Q: What does HSE06@PBE give for barium strontium gallium telluride (BaSrGa₄Te₈) [C2]?
A: The computed smallest direct gap is 1.257 eV.

Task: estimate the EAM (force field) result for TaAl [P-6m2] (remark: doubtful: it relaxed to a cell whose proportions differ from the given one's by over 8%).
Answer: volume 17.6 Å³/atom

Task: estimate the DFT (PBEsol) result for magnesium zinc oxide (MgZnO₂) [R3̄m] (-2% uniaxial strain along [1-100]).
Answer: energy relative to the unstrained cell 3.152 meV/atom and uniaxial stress, positive in tension -5.142 GPa

Q: What does DFT (PBEsol) give for rock-salt cadmium telluride [Fm3̄m]?
A: The energy of formation is -0.26 eV/atom.
In the lab, CdTe (F-43m) shows a formation enthalpy of -101 kJ/mol, or -0.5234 eV/atom (metal solution calorimetry).